L21 GaIr2Mn
functional: HSE12
V/N: 14 A^3/atom

BaCl3Cs (P4/mbm, No. 127)
functional: PBEsol
compression modulus: 19 GPa

AlIn3P3Sb (Pmm2, No. 25), lattice parameters set to In3AlAs3Sb values
functional: PET-OMat-S (machine-learned potential)
frequency of the lowest Γ-point optical mode (negative values denote imaginary frequencies): 61.97 cm^-1

Al6CaPd (P4/mmm, No. 123), -2.4% (001) biaxial strain, out-of-plane dimension fixed
functional: MACE-MPA-0 (machine-learned potential)
remark: without LO-TO splitting
ω_max(Γ): 402 cm^-1

CaNOY (P4/mmm, No. 123)
functional: PBEsol
V/N: 14 A^3/atom

FMnSe (P3m1, No. 156)
functional: rVV10
compression modulus: 37 GPa

ZrTiFeAl3 (R3m)
functional: r2SCAN
remark: doubtful
near-Fermi-level density of states (DOS, window half-width ≈ 0.4 eV): 0.724 states/eV per atom
near-EF spin polarization: 9.47 %
max. Γ phonon freq. (computed cell): 509.0 cm^-1
maximum site-projected spin moment: 2.539 μB
mixing energy relative to Zr2FeAl3 and Ti2FeAl3 in the R-3m structure: 7.712 meV per atom

CsInSe2 (I-4m2, No. 119)
functional: PBEsol
electron band mass: 0.17 m₀

alpha-oxygen (O), at a pressure of 3 GPa
functional: HSE06+D3(BJ)
net magnetization: 1.0 μB/atom

alpha-SSn (Pnma, No. 62)
functional: CAM-B3LYP
calculated minimum direct energy gap: 4.325 eV
measured: smallest direct gap 1.3 eV (alpha-SSn, orthorhombic Pnma, single crystal, 300 K, spectroscopic ellipsometry)

AgCaCuSi2 (I-4m2, No. 119)
functional: N12
near-Fermi-level density of states (DOS, window half-width ≈ 0.2 eV): 0.272 states/eV per atom

KLiNaP (R3m, No. 160)
functional: MACE-MPA-0 (machine-learned potential)
V/N: 27 A^3/atom

NbPt3S8 (P-3m1, No. 164)
functional: BEEF-vdW
remark: doubtful: it relaxed to a cell whose proportions differ from the given one's by over 8%
compression modulus: 28 GPa

ordered Al0.5In0.5F2 (C2/c, No. 15)
functional: PET-MAD-S 1.6 (machine-learned potential)
formation energy per atom: -3.2 eV/atom

VS2 (R3m), -3.6% uniaxial strain along [1-100], other dimensions held
functional: r²SCAN+D3(BJ)
average distance from each atom to its closest neighbor: 2.318 angstrom
minimum first-shell distance around S: 2.317 angstrom
distance from S to its farthest first-shell neighbor: 2.343 angstrom

chalcopyrite CuInSe2, +1.6% equibiaxial strain in (110)
functional: r2SCAN
total energy per atom referenced to zero strain: 4.052 meV per atom
mean in-plane stress (negative in compression): 1.640 GPa